Calculated properties

Formula	Symmetry	Case	Functional	Remark	Result	experiment
Co5Ir2Ru3	P3m1, trigonal	-	optPBE-vdW	-	density of states within about 0.4 eV of the Fermi level 1.105 states/eV per atom; spin polarisation near the Fermi level -10.62 %; largest spin moment on one atom 1.639 μB	-
platinum monoboride	R-3m, rhombohedral	chlorine dopant on a boron site, substituted fraction x = 1/14	r2SCAN+SOC	-	density of states within about 0.4 eV of the Fermi level 0.257 states/eV per atom	-
AgAlAuY	F-43m, cubic	neutral antisite silver on the aluminum sublattice, simulation box of 32 atoms	DFT-LDA	-	density of states within about 0.4 eV of the Fermi level 0.423 states/eV per atom	-
BiCu4Mg	F-43m, cubic	manganese dopant on a copper site, substituted fraction x = 1/16	DFT (PBEsol)	doubtful	density of states within about 0.4 eV of the Fermi level 0.369 states/eV per atom	-
MgFeIr2	P4/mmm	-	rev-vdW-DF2	-	density of states within about 0.4 eV of the Fermi level 0.921 states/eV per atom; largest spin moment on one atom 1.920 μB	-
AuLa2Sb4	P-4m2, tetragonal	neutral gold vacancy, simulation box of 28 atoms	HSE06 hybrid DFT	-	density of states within about 0.4 eV of the Fermi level 0.337 states/eV per atom	-
NiPd3Se6	R3, rhombohedral	-	mBEEF	doubtful	density of states within about 0.4 eV of the Fermi level 0.472 states/eV per atom	-
CaPd6Sn6	C2/m, monoclinic	antimony dopant on a tin site (site 2 of 3), substituted fraction x = 1/12	HISS	-	density of states within about 0.4 eV of the Fermi level 0.304 states/eV per atom	-
As3Nb5P3Ta	Imm2, orthorhombic	neutral niobium vacancy (site 2 of 5), simulation box of 48 atoms	DFT (PBEsol)	-	density of states within about 0.4 eV of the Fermi level 0.396 states/eV per atom	-
1T-vanadium diselenide	-	-	HSE06+D3(BJ)	-	density of states within about 0.4 eV of the Fermi level 0.354 states/eV per atom; spin polarisation near the Fermi level 78.01 %; largest spin moment on one atom 1.277 μB	-
B4Co5Hf2	Fmmm, orthorhombic	manganese dopant on a cobalt site (site 1 of 3), substituted fraction x = 1/15	r2SCAN meta-GGA	-	density of states within about 0.4 eV of the Fermi level 0.455 states/eV per atom	-
L12 Pt3Sn	-	-	DFT-LDA	-	density of states within about 0.4 eV of the Fermi level 0.325 states/eV per atom	-
AlAuGaMnRh2Ti2	I2_12_12_1, orthorhombic	-	AM05	-	density of states within about 0.4 eV of the Fermi level 0.480 states/eV per atom	-
Co5Ni4Ag3	Cm	-	DFT (PBEsol)	-	density of states within about 0.4 eV of the Fermi level 1.110 states/eV per atom; spin polarisation near the Fermi level -66.94 %; largest spin moment on one atom 1.740 μB	-
TiAl5	Cmmm	-	AM05	-	density of states within about 0.4 eV of the Fermi level 0.601 states/eV per atom	-
CaGe6Mg8Sr	I4/mmm, tetragonal	-	optB86b-vdW	-	density of states within about 0.4 eV of the Fermi level 0.202 states/eV per atom	-
Al4Co2Ni3Ti	P4mm, tetragonal	lead dopant on an aluminum site (site 3 of 4), substituted fraction x = 1/16	HSE06 hybrid DFT	-	density of states within about 0.4 eV of the Fermi level 0.387 states/eV per atom	-
Ti8N4O	P-4m2	-	vdW-DF-cx	-	density of states within about 0.4 eV of the Fermi level 0.605 states/eV per atom	-
Ge6Mn6Zr	P6/mmm, hexagonal	-	DFT-LDA	-	density of states within about 0.4 eV of the Fermi level 0.768 states/eV per atom; spin polarisation near the Fermi level 15.78 %; largest spin moment on one atom 1.748 μB	ordered moment 2.15 μB (for Mn, 2 K, neutron powder diffraction)
Ga2OSc6	Fm-3m, cubic	-	WC	-	density of states within about 0.4 eV of the Fermi level 0.973 states/eV per atom	-
Al2I2La3	P-1, triclinic	neutral aluminum vacancy (9-fold site), simulation box of 28 atoms	r2SCAN meta-GGA	-	density of states within about 0.4 eV of the Fermi level 0.726 states/eV per atom	-
Mn3TaV2	P4/mmm, tetragonal	neutral manganese vacancy (next to 6 Mn, 4 Ta and 4 V), simulation box of 24 atoms	SG4	-	density of states within about 0.4 eV of the Fermi level 0.569 states/eV per atom	-
Hf2Zr2N3	P-1	neutral N vacancy (next to 3 Hf and 3 Zr), 28-atom cell	r2SCAN meta-GGA	-	density of states within about 0.4 eV of the Fermi level 0.391 states/eV per atom	-
CuMoTiZr	F-43m, cubic	neutral antisite copper on the zirconium sublattice, simulation box of 32 atoms	HSE12s	-	density of states within about 0.4 eV of the Fermi level 0.581 states/eV per atom	-